First-principles data

Task: estimate the SCAN+rVV10 result for InAl2GaAs2Sb2 (Cm).
Answer: volume 26.9 Å³ per atom

Q: What does hybrid DFT (HSE06) give for ScVTa2O8 (P2) (-1.5% biaxial strain in the (001) plane)?
A: The net magnetic moment is 0.17 μB per atom.

Q: What does r²SCAN+rVV10 give for Rb2PbBr4 (C2/m) (remark: doubtful: it includes the strain energy of another functional's geometry)?
A: The formation energy is -1.76 eV per atom.

Q: What does DFT-PBEsol give for RbKAgSb (P-6m2)?
A: The volume is 33.5 Å³ per atom.

Task: estimate the DFT-PBEsol result for ZnB2SiO6 (R-3).
Answer: theoretical smallest direct gap 5.239 eV

Task: estimate the DFT (r2SCAN) result for Al2Ti2O7 (C2/m).
Answer: theoretical band gap 3.40 eV

Q: What does r²SCAN+rVV10 give for C10H10Br2O2 (Cc) (at 2 GPa) (remark: doubtful)?
A: The mean electron effective mass is 2.31 electron masses.

Q: What does hybrid DFT (HSE06) give for Y3Tl (Pm-3m) (-0.75% biaxial strain in the (111) plane)?
A: The volume is 28.8 Å³ per atom.

Task: estimate the MACE-MPA-0 (machine-learned potential) result for TaCoCu4 (F-43m).
Answer: shear modulus (Hill average) 79.46 GPa, Young's modulus (Hill average) 209.8 GPa, elastic constant C11 310.0 GPa, elastic constant C12 136.2 GPa, elastic constant C44 74.87 GPa and Poisson's ratio (Hill average) 0.320

Task: estimate the hybrid DFT (HSE06) result for KSrBi (P4/nmm).
Answer: formation energy -0.77 eV per atom

Q: What does BLYP give for BaScIrO6 (P312)?
A: The net magnetic moment is 0.22 μB per atom.

Q: What does evGW0@r²SCAN give for SnS2O8 (C2/m) (at 1 GPa)?
A: The theoretical band gap is 6.42 eV.

Task: estimate the DFT (r2SCAN) result for ZrW2NbC4 (C2/m) (+1.6% biaxial strain in the (001) plane).
Answer: longest distance from Nb to its first shell of neighbours 2.293 Å and strain normal to the (001) plane -0.946 %

Q: What does hybrid DFT (HSE06) give for HfO2 (Pca2_1)?
A: The theoretical smallest direct gap is 6.328 eV and the hole mass (harmonic mean over directions) is 1.824 m_e.
Measurements on HfO2 (phase not stated) find a smallest direct gap of 5.9 eV.

Task: estimate the HISS result for Pd2Ga (C2/m).
Answer: volume 14.7 Å³ per atom
In experiments on Pd2Ga (Pnma), the volume is 14.54 Å³/atom (diffraction).

Task: estimate the DFT (LDA) result for 4H-SiC (+1.2% shear strain between [1-100] and [0001]).
Answer: hole mass (harmonic mean over directions) 0.728 m_e
Experimentally, unstrained SiC (4H, P63mc) has a hole mass of 1 m_e (density-of-states).